DFT results

Formula, Space group, Case, Method, Remark, Result, measured
MnAsS4, "C2/m, no. 12", -, rVV10, -, formation energy from the elements -0.42 eV/atom, -
Mg2NiCu, "Fm-3m, no. 225", -, DFT-LDA, -, formation energy from the elements -0.09 eV/atom, -
Ba2CaWO6, "C2/m, no. 12", -2% [001] uniaxial strain, rev-vdW-DF2, -, mean atomic volume 14.9 A^3/atom, unstrained Ba2CaWO6 (I4/m): volume = 14.81 Å³/atom (diffraction)
CaCu5-type SrPt5, -, "(10-10) biaxial strain, ε = -1.2%", CHGNet 0.3.0 (machine-learned potential), without LO-TO splitting, highest Γ-point phonon frequency 182 cm-1, -